Simulation summary

DFT (PBEsol) predicts that an isolated sheet of ordered Mg₀.₅Cd₀.₅Cl₂ (uniaxial strain of +4% in the sheet plane, transverse to the shortest primitive vector, no Poisson relaxation) (remark: without LO-TO splitting) has a top optical phonon of 324 cm-1. r2SCAN meta-GGA gives NbSbCl (space group R3m) a density of states within about 0.2 eV of the Fermi level of 0.473 states/eV per atom and a mean Fermi velocity of 4.669 10⁵ m/s. DFT-LDA predicts that MoNbS₄ (space group Pm) (remark: doubtful: it includes the strain energy of another functional's geometry) has an energy of formation of -1.16 eV/atom. MACE-MPA-0 (machine-learned potential) gives chalcopyrite CuInSe2 (space group I-42d) a volume of 25.4 Å³/atom. Experimentally, CuInSe2 (I-42d) has a volume of 24.30 Å³/atom (293 K, diffraction). PBE+U predicts that Na₂O₅SiV (space group P4/nmm) has a volume of 12.2 Å³/atom. SevenNet-0 (machine-learned potential) gives Ba₂HfO₆Zr (space group P4/mmm) a volume of 15.1 Å³/atom. PBE+U predicts that F₇FeNa₂V (space group Ima2) has a lattice constant a of 10.68 Å, a lattice constant b of 7.691 Å and a lattice constant c of 7.377 Å. DFT (PBE) predicts that ordered Cd₀.₅Zn₀.₅S (space group P3m1) (ordered P3m1 structure with 12% unlike-atom pairs) has a volume of 22.9 Å³/atom.